DFT-PBE predicts that HfSnS4 (space group C2/c) has an energy of formation of -0.8 eV per atom. SevenNet-l3i5 (machine-learned potential) predicts that Ca2OF2 (space group No. 65) has an energy of formation of -3.3 eV per atom. DFT-r2SCAN gives Ac2ZnPb (space group No. 225) an energy of formation of -0.4 eV per atom. DFT-PBE gives Ba2SrZr3O9 (space group No. 123) an energy of formation of -3.3 eV per atom. DFT-PBEsol predicts that ordered Sc0.5In0.5N (space group No. 123) has an energy of formation of -0.9 eV per atom. DFT (LDA) predicts that ZrIr4Al (space group F-43m) has an energy of formation of -0.4 eV per atom. r²SCAN+D4 predicts that NaSb (space group No. 194) (started as NiAs type) (remark: doubtful: it includes the strain energy of another functional's geometry) has an energy of formation of 0.1 eV per atom. When NaSb (P21/c) is measured, the formation enthalpy is -62.75 kJ/mol, or -0.3252 eV/atom (298.15 K, National Bureau of Standards selected value). PET-OMAD-S (machine-learned potential) gives InAlS3 (space group No. 8) (remark: doubtful: it includes the strain energy of another functional's geometry) an energy of formation of -0.8 eV per atom. DFT-PBE predicts that MnO (space group R-3m) (remark: doubtful: it includes the strain energy of another functional's geometry) has an energy of formation of -1.5 eV per atom. As measured, MnO (Fm-3m) has a formation enthalpy of -96 kcal/mol (298 K). DFT-r2SCAN gives Ti3SiC4 (space group P-43m) an energy of formation of -0.2 eV per atom. DFT-PBE gives MnGeO3 (space group R3c) an energy of formation of -1.4 eV per atom. DFT-PBEsol gives Cd2Mg2S3Te (space group P3m1) an energy of formation of -0.9 eV per atom.